Calculated properties

DD-r2SCANH gives C3H6S (space group P21/c) a calculated minimum vertical band gap of 4.592 eV.
rVV10 gives NiS2 (space group P63mc) an atomic volume of 16.8 Å³ per atom. As measured, NiS2 (Pa-3) has a volume of 15.24 Å³/atom (135 K, diffraction).
PBEsol gives Cs4CdSc2Cl12 (space group R-3m) (+3.38% shear strain between [11-20] and [1-100]) (remark: doubtful) a conduction-band effective mass of 1.86 m₀.
PBEsol predicts that V3CdN2 (space group P63/mmc) has a DOS near EF (about ±0.4 eV) of 0.651 states/eV per atom.